Calculated properties

HSE03 predicts that BaSiO3 (R-3m) (+1.5% biaxial strain in the (0001) plane) has a theoretical minimum direct band gap of 4.977 eV.

PBEsol gives LaPt2Ni (P4/mmm) a bulk modulus of 154 GPa.

BLYP gives BaBi2 (Fd-3m) a heat of formation of -0.5 eV/atom.

r2SCAN gives In5Al2N3As4 (R3m) an a-axis lattice constant of 3.880 Å, a c lattice constant of 67.48 Å, a volumetric mass density of 5.491 g/cm³ and a ⟨dNN⟩ of 2.306 Å.

PBEsol gives Co5PdNi2 (R3m) (at 15 GPa) a mean atomic volume of 10 Å³ per atom.

PBEsol gives GaAlSb2 (P3m1) (remark: doubtful: the gap is so narrow that the bands may be inverted) an electron band mass of 0.07 m_e.

r2SCAN gives SrTa4O11 (P6322) (at 8 GPa) a theoretical band gap of 4.2 eV.

r2SCAN+D3(BJ) gives NbSn2S6 (C2/m) (under uniaxial strain of -1.5% in the [001] direction) a theoretical band gap of 0.0 eV.

vdW-DF2 gives Ta2MoWPt2Al10 (Fmm2) (at 5 GPa) a mean atomic volume of 16 Å³ per atom.

DD-RSH-CAM gives wurtzite-derived zinc silicon nitride (+1.8% shear, axes [100] and [010]) a theoretical minimum direct band gap of 5.858 eV and a 50th-percentile optical transition energy of 11.40 eV.

MACE-MPA-0 (machine-learned potential) gives Ba4YSbSe8 (Cmmm) (remark: without LO-TO splitting) a highest phonon wavenumber at q = 0 (without LO–TO splitting) of 230 cm⁻¹.

HSE06 predicts that post-perovskite MgGeO3 (Cmcm) (-2% biaxial strain in the (100) plane) has a theoretical band gap of 5.0 eV. When unstrained MgGeO3 (Pbca) is measured, the optical gap is 5.68 eV (polycrystal, 295 K, diffuse reflectance).